With vdW-DF2, we obtain for YScGe₄ [P2/c] a D(E) averaged from about 0.4 eV below to about 0.4 eV above E_F of 0.412 states/eV per atom.
With r2SCAN+D3(BJ), we obtain for a two-dimensional crystal of InSbS₂Se [P2₁/m] (2-layer stack) an electron affinity (EA) of 4.31 eV.
Calculations on Ge substituting for V in D022 VAl3 [I4/mmm] (1 in 9) with vdW-DF2 yield a D(E) averaged from about 0.4 eV below to about 0.4 eV above E_F of 0.476 states/eV per atom.
With LDA, we obtain for Cl substituting for O (4-fold site) in Na4MoN2O2 [P-1] (1 in 8) a calculated gap between the highest occupied and lowest unoccupied levels of 0.167 eV.
Calculations on ScZrIn (101̄0) [P6₃/mmc] (d_slab = 8.6 Å) with PBEsol yield a WF of 3.69 eV.
With PBEsol, we obtain for the (001) surface of PuAs [Fm-3m] (11.5 Å film) a magnetic moment of 2.50 μ_B/atom.
Calculations on As replacing Sb in Zn₃SbI₃ [Pm] (site fraction 1/4) with r2SCAN+SOC (remark: doubtful: it includes the strain energy of another functional's geometry) yield a substitution energy E_sub of -0.50 eV.
With PBEsol, we obtain for Sc₃Hf₅P₈ [R3̄m] a D(E) averaged from about 0.4 eV below to about 0.4 eV above E_F of 0.345 states/eV per atom, a polycrystalline shear modulus in the Voigt-Reuss-Hill approximation of 80.24 GPa, a Hill Young's modulus E_H of 200.7 GPa, a single-crystal elastic constant C11 of 235.6 GPa, a single-crystal elastic constant C12 of 67.91 GPa and a single-crystal elastic constant C13 of 98.40 GPa.
Calculations on EuLaI₄ [C2/c] with PBEsol yield a spin polarization near E_F of 15.63 % and a largest atomic spin magnetic moment of 6.954 Bohr magnetons.
With r2SCAN, we obtain for Hf replacing Ta in TaPdCu₄ [F4̄3m] (site fraction 1/4) a lattice parameter a of 6.768 Å, a mean distance between the dopant and its 16 nearest neighbours of 2.858 Å and an atomic volume change ΔΩ/Ω_0 of 0.973 %.
With optPBE-vdW, we obtain for ZrPt₇Si₂ (100) [I4/mmm] (d_slab = 6.0 Å) a calculated band gap E_g of 0.00 eV.
With r2SCAN+D3(BJ), we obtain for the neutral H interstitial in Mg₁₂RhIn₃ [P4/mmm] (periodic cell with 32 atoms) a D(E) averaged from about 0.4 eV below to about 0.4 eV above E_F of 0.391 states/eV per atom.
Calculations on PbTe [Cmcm] with r2SCAN yield a cell volume per atom of 35.2 Å^3/atom. Measurements on PbTe (Fm-3m) find a volume of 33.60 Å³/atom (diffraction).
With LDA, we obtain for Mn₂Pt₆Ni (001) [Fmmm] (d_slab = 17.4 Å) (remark: not the ground state) a D(E) averaged from about 0.2 eV below to about 0.2 eV above E_F of 1.058 states/eV per atom, a spin polarization near E_F of 40.70 % and a largest atomic spin magnetic moment of 3.631 Bohr magnetons.
With r2SCAN, we obtain for the (100) surface of BaRh2GeP [I4mm] (8.0 Å film) a γ_surf of 1.21 J/m^2.
Calculations on CdAlSbS (112̄0) [R3m] (d_slab = 6.4 Å) with PBEsol yield an ionization energy of 5.29 eV.
With PBEsol, we obtain for Ge substituting for C in Ti3C2Si [P63/mmc] (1 in 16) a substitution energy E_sub of 3.91 eV.
With MS-PBEl, we obtain for TiNiPdSiGe [Imm2] (remark: doubtful: it includes the strain energy of another functional's geometry) a ΔH_mix relative to TiNi₂SiGe (I4mm) and TiPd₂SiGe (I4mm) of 21.31 meV per atom.
Calculations on MnFe₃Zn₂Al₂ [Fmmm] with r2SCAN yield a ρ_calc of 6.556 g/cm³, a mean distance to the closest neighbouring atom of 2.579 Å, a lattice parameter a of 7.065 Å, a cell parameter along the b axis of 7.518 Å, a lattice constant c of 7.767 Å and an average distance between Fe and its 12 nearest neighbours of 2.635 Å.
Calculations on Al₃B₂P₄As [Cm] with PBEsol yield a calculated band gap E_g of 0.40 eV.
Calculations on Pb replacing Sc in AlB2-type ScB₂ (4.17% Pb doping) with HSE06 yield a D(E) averaged from about 0.4 eV below to about 0.4 eV above E_F of 0.221 states/eV per atom.
With MS1, we obtain for Ta₂Pd₄Au₃ [C2/m] a D(E) averaged from about 0.2 eV below to about 0.2 eV above E_F of 0.297 states/eV per atom.
With HSE06, we obtain for Zr₂CoS₄ (010) [Cm] (d_slab = 7.2 Å) a magnetic moment of 0.14 μ_B/atom.
With PBEsol, we obtain for Cs₂SnCl₆ (101̄0) [P3̄m1] (d_slab = 12.5 Å) a γ_surf of 0.11 J/m^2.
Calculations on Fr₂AgAuCl₆ (100) [I4/mmm] (d_slab = 14.5 Å) with SCAN+rVV10 yield a calculated lowest direct bandgap of 1.547 eV.
With r2SCAN, we obtain for a neutral Ta vacancy in TaIrSi [Pnma] (24-atom cell) a D(E) averaged from about 0.4 eV below to about 0.4 eV above E_F of 0.425 states/eV per atom.
Calculations on Co₂Ag₂Cu (001) [C2/m] (d_slab = 5.5 Å) with r2SCAN yield a γ_surf of 1.36 J/m^2.
With DD-PBE0, we obtain for Li replacing Cu in hexagonal delafossite YCuO₂ (site fraction 1/8) a calculated largest E_g near the Fermi energy of 4.334 eV and a calculated gap between the highest occupied and lowest unoccupied levels of 4.334 eV. Measurements on undoped YCuO2 (phase not stated) find an optical gap of 3.5 eV.
Calculations on Ti replacing Cr in CrGaSe₃ [Cc] (site fraction 1/6) with r2SCAN+rVV10 yield a net spin magnetization integrated over the cell of 16 Bohr magnetons and a largest atomic spin magnetic moment of 3.077 Bohr magnetons.
Calculations on Hf₅MoRu₄ [P4/mmm] with r2SCAN yield a ΔH_f of -0.69 eV/atom.
With r2SCAN+rVV10, we obtain for GeSi₅ (010) [P2₁/m] (slab thickness 7.7 Å, H-passivated) (remark: doubtful: it includes the strain energy of another functional's geometry) a γ (relative to bulk and molecular H₂) of 0.267 J/m^2.
Calculations on a neutral Fr vacancy in Fr₂AgSbCl₆ [Fm3̄m] (30-atom cell, μ_i = μ_i(pure element)) with PET-MAD-S 1.6+D3(BJ) (machine-learned potential) yield an energy of formation of 3.32 eV.